Calculated properties

Calculations on As3 Ga5 In1 P3 (space group P31m, no. 157) with GGA-PBE yield a volume of 23.1 Å³ per atom.
With GGA-PBE, we obtain for Pt1 Sn4 (space group Ccce, no. 68) a volume of 24.8 Å³ per atom. In experiments on it, the volume is 23.39 Å³/atom (diffraction).
With GGA-PBEsol, we obtain for Au4NI (space group I-4m2) a volume of 19.1 Å³ per atom.
Calculations on 2H-SnS2 with PBEsol+D3(BJ) yield a volume of 21.1 Å³ per atom.